Task: estimate the PET-MAD-S 1.6 (machine-learned potential) result for AgLi₂AsSe₄ [I-42m].
Answer: G_VRH 12.06 GPa, Young's modulus E in the Hill approximation 32.30 GPa, elastic tensor component C11 48.02 GPa, elastic tensor component C12 32.92 GPa, elastic tensor component C13 26.65 GPa and elastic tensor component C33 38.10 GPa

Q: What does HSEsol give for Ta₁₅Ba₂O₃₂ [R-3]?
A: The volume is 12.5 Å³/atom.
When it is measured, the volume is 12.61 Å³/atom (diffraction).

Task: estimate the DFT (r2SCAN) result for the (100) surface plane of Zn₅S₄Se [I-4m2] (film thickness 3.8 Å).
Answer: calculated E_gap 3.10 eV

Task: estimate the DFT (r2SCAN) result for the (10-10) surface plane of PdY₂As₂ [P6₃mc] (film thickness 3.7 Å).
Answer: surface energy per unit area 1.34 J m⁻²

Task: estimate the DFT (LDA) result for barium metatantalate [C2/m] (remark: doubtful: it includes the strain energy of another functional's geometry).
Answer: E_form -3.37 eV/atom

Q: What does DFT (PBEsol) give for the (110) surface plane of AlZnCuPd [P4mm] (film thickness 10.7 Å)?
A: The electronic DOS in a window of about ±0.2 eV centered on the Fermi energy is 0.352 states/eV per atom.

Q: What does hybrid DFT (HSE06) give for PtIrZr₂Si₂ [Pmn2₁] (remark: doubtful: it includes the strain energy of another functional's geometry)?
A: The E_form is -1.31 eV/atom.

Task: estimate the DFT (LDA) result for a neutral chromium monovacancy in manganese thiochromite [P-1] (28-atom host supercell) (remark: doubtful: the moment doesn't fit the electron count, so bands are partly filled on this k-mesh).
Answer: total spin moment m_s of the cell 2.142 μ_B and maximum site-projected spin moment 3.220 μ_B

Task: estimate the PET-MAD-S 1.6 (machine-learned potential) result for the (100) surface plane of GaZn₂CuSr [Imm2] (film thickness 8.5 Å).
Answer: surface energy per unit area 0.95 J m⁻²

Task: estimate the hybrid DFT (HSE06) result for the (001) surface plane of strontium selenate [I4₁/a] (film thickness 6.1 Å).
Answer: avg. NN distance r_NN 1.793 Å, slab thickness between the outermost nuclei 4.880 Å and min. internuclear distance 1.634 Å

Task: estimate the DFT (PBEsol) result for a vanadium substitutional on germanium (site 1 of 2) in germanium(IV) sulfide [Fdd2] (1 out of 12).
Answer: substitutional energy -0.52 eV

Task: estimate the WC result for the (001) surface plane of Cu₄Ni₄Rh [I4/mmm] (film thickness 7.0 Å) (remark: doubtful).
Answer: WF 4.76 eV